wurtzite CdSe (P63mc), +1% uniaxial strain along [0001] / PET-OMat-S (machine-learned potential) / lowest optical phonon at the zone centre (negative if imaginary): 37.62 cm⁻¹
AlGaSb2 (P-4m2) / WC / lowest optical phonon at the zone centre (negative if imaginary): 55.51 cm⁻¹
Cs2HfWCl6 (P-3m1) / PBE / lowest optical phonon at the zone centre (negative if imaginary): -120.9 cm⁻¹
HfGe2SiO8 (P2) / PBE / lowest optical phonon at the zone centre (negative if imaginary): 115.2 cm⁻¹ / mean electronic relative permittivity: 4.547 / long-wavelength refractive index (mean over directions): 2.132
InN, +1% biaxial strain in the (11-20) plane, other dimensions held / PBEsol / lowest optical phonon at the zone centre (negative if imaginary): 84.20 cm⁻¹
GaLaSrO4 (I4mm), +2% uniaxial strain along [110], other dimensions held / PBEsol / lowest optical phonon at the zone centre (negative if imaginary): 74.51 cm⁻¹ / mean electronic relative permittivity: 4.537 / long-wavelength refractive index (mean over directions): 2.130 [expt.: unstrained GaLaSrO4 (tetragonal, I4/mmm): electronic permittivity 4.54 (along a, infrared reflectance); unstrained GaLaSrO4 (alloy, I4/mmm): refractive index 2.053 (along c, ellipsometry at 488 nm)]
BaGeO3 (R32) / MACE-MPA-0+D3(BJ) (machine-learned potential) / lowest optical phonon at the zone centre (negative if imaginary): -166.2 cm⁻¹
WMoS2Se2, sheet, +0.8% uniaxial strain along a shortest lattice vector / PET-MAD-S 1.6+D3(BJ) (machine-learned potential) / lowest optical phonon at the zone centre (negative if imaginary): 119.9 cm⁻¹
wurtzite BP (P6_3mc), +0.5% biaxial strain in the (0001) plane / LDA / lowest optical phonon at the zone centre (negative if imaginary): 217.3 cm⁻¹
Al2NP (R3m), +1% biaxial strain in the (0001) plane / PET-OMat-S+D3(BJ) (machine-learned potential) / lowest optical phonon at the zone centre (negative if imaginary): 149.7 cm⁻¹
ScAlBN3 (P3m1) / PBEsol / lowest optical phonon at the zone centre (negative if imaginary): -37.12 cm⁻¹ / mean electronic relative permittivity: 6.156 / long-wavelength refractive index (mean over directions): 2.481 / birefringence (extraordinary less ordinary index): -0.110
AlScN2 (P4/mmm), -1.6% biaxial strain in the (110) plane / PBE / lowest optical phonon at the zone centre (negative if imaginary): 79.13 cm⁻¹